Task: estimate the r2SCAN result for Fe₂Co₅ (C2/m).
Answer: magnetization M 2.08 μ_B/atom

Q: What does PBEsol give for W₂Mo₅ (0001) (R3̄m) (thickness t = 6.3 Å)?
A: The theoretical bandgap is 0.00 eV.

Task: estimate the PBEsol result for a substitutional Ge impurity at the Al site (Ge_Al) in B2 NiAl (Pm3̄m) (1 out of 16).
Answer: density of states N(E) averaged over approximately E_F ± 0.4 eV 0.413 states/eV per atom

Task: estimate the AM05 result for LiMgOs₂O₆ (R32) (remark: doubtful: the cell and its end members may not have kept one structure).
Answer: mixing enthalpy with respect to R3̄c LiOsO₃ and R3̄c MgOsO₃ -6.734 meV/atom

Task: estimate the PBE+D3(BJ) result for a neutral As self-interstitial (Asᵢ) in PdAs₂ (I4/mmm) (supercell of 27 atoms).
Answer: maximum host-atom displacement 1.901 Å

Task: estimate the PET-OMat-S (machine-learned potential) result for the (110) surface of zinc-blende CdTe (F-43m) (13.8 Å film).
Answer: surface energy 0.19 J m-2

Task: estimate the PBEsol result for InGa₂Al₂As₅ (112̄0) (R3m) (thickness t = 4.1 Å) (remark: doubtful: it includes the strain energy of another functional's geometry).
Answer: surface energy 0.55 J m-2

Q: What does PBE+D3(BJ) give for As substituting for S (next to 3 Zr) in ZrMoS4 (P-6m2) (1 in 16)?
A: The lattice parameter along the a axis is 3.315 Å, the c is 12.18 Å, the doped-site bond distance d_avg, averaged over the 3 nearest neighbours is 2.772 Å and the ΔV/V (per-atom volumes) is 0.026 %.

Task: estimate the AM05 result for C15 HfV₂ (Fd3̄m) (remark: doubtful).
Answer: density of states N(E) averaged over approximately E_F ± 0.4 eV 1.937 states/eV per atom

Task: estimate the PBEsol+D3(BJ) result for AlBN₂ (112̄0) (R3m) (thickness t = 8.5 Å).
Answer: valence band maximum below the vacuum level 5.07 eV

Q: What does vdW-DF-cx give for Sc₄AlInN₆ (Cm)?
A: The formation enthalpy is -1.80 eV per atom.

Q: What does r2SCAN+rVV10 give for a 2D sheet of rhombohedral WS₂ (2L) (remark: doubtful)?
A: The valence band maximum below the vacuum level is 5.39 eV.
As measured, WS2 (R3m) has an ionisation energy of 5.74 eV (film, 1 layer).

Task: estimate the PBEsol+D3 result for 3C-SiC (110) (F4̄3m) (6.2 Å slab, dangling bonds saturated with H).
Answer: valence band maximum below the vacuum level 5.18 eV

Q: What does PBEsol give for a substitutional Pb impurity at the Ga site (Pb_Ga) (site 1 of 3) in GaBN₂ (P3m1) (1 out of 12)?
A: The net spin magnetisation per cell is 1 μ_B and the highest spin magnetic moment among all atomic sites is 0.268 μ_B.

Task: estimate the r2SCAN result for AlIn₂Ga₂P₃As₂ (Cm).
Answer: harmonic mean of the directional hole effective masses 0.191 m_e

Q: What does PET-OMat-S (machine-learned potential) give for ordered InAs₀.₅Sb₀.₅ (112̄0) (R3m) (thickness t = 11.2 Å)?
A: The surface energy is 0.36 J m-2.

Task: estimate the PBE+D3(BJ) result for Cs₃BrI₂ (100) (Cmmm) (thickness t = 9.4 Å).
Answer: theoretical bandgap 3.58 eV

Task: estimate the PBEsol result for neutral B at an interstitial site (Bᵢ) in rock-salt ZrN (in the nitrogen-rich limit, using a cell of 32 atoms) (remark: doubtful).
Answer: E_form 3.93 eV

Task: estimate the PBEsol result for a substitutional O impurity at the N site (O_N) (site 8 of 8) in ordered W₀.₂₅Mo₀.₇₅N (P3m1) (12.5% O doping).
Answer: density of states N(E) averaged over approximately E_F ± 0.4 eV 0.449 states/eV per atom

Q: What does PBEsol give for the (10-10) surface of wurtzite CdS (P63mc) (3.6 Å film)?
A: The electron affinity χ is 3.77 eV.
Experimentally, CdS (P63mc) has an electron affinity of 4.5 eV (n-type).

Task: estimate the PET-MAD-S 1.6 (machine-learned potential) result for the (110) surface of MgAg2La (Fm-3m) (10.1 Å film).
Answer: surface energy 0.81 J m-2

Task: estimate the PBEsol result for the (11-20) surface of B2NP (R3m) (4.3 Å film).
Answer: surface energy 1.12 J m-2

Q: What does optB88-vdW give for Nb (Im-3m)?
A: The bulk modulus B is 172 GPa.
Experimentally, it has a bulk modulus of 171 GPa (isothermal, diamond anvil cell XRD).

Task: estimate the HSE06 result for Rb₂PdHgI₆ (I4/mmm).
Answer: theoretical bandgap 1.61 eV

Task: estimate the PBE result for Ag₂In (112̄0) (R3̄m) (thickness t = 6.3 Å).
Answer: theoretical bandgap 0.00 eV

Task: estimate the PET-OMat-S (machine-learned potential) result for Al₂In₄N₃P₃ (Cm).
Answer: formation enthalpy -0.21 eV per atom

Task: estimate the HSE06@PBE result for a 2D sheet of ZrSSe (C2/m) (1 layer thick).
Answer: electron affinity χ 4.72 eV

Task: estimate the PBE result for PdFe (R-3m).
Answer: volume per atom 14.0 Å3/atom

Q: What does optB88-vdW give for a 2D sheet of ordered W₀.₅Mo₀.₅Te₂ (Pm) (2L)?
A: The workfunction is 4.48 eV.

Task: estimate the PBEsol result for a substitutional Re impurity at the Mo site (Re_Mo) in 2H-MoSe₂ (P6₃/mmc) (1 out of 8) (remark: doubtful).
Answer: net spin magnetisation per cell 0.130 μ_B and highest spin magnetic moment among all atomic sites 0.059 μ_B

Q: What does rSCAN give for the (0001) surface of Cu3Sn (P63/mmc) (8.5 Å film) (remark: doubtful)?
A: The workfunction is 4.65 eV.

Task: estimate the vdW-DF-cx result for a 2D sheet of brucite H₂MgO₂ (2L).
Answer: theoretical minimum vertical band gap 2.838 eV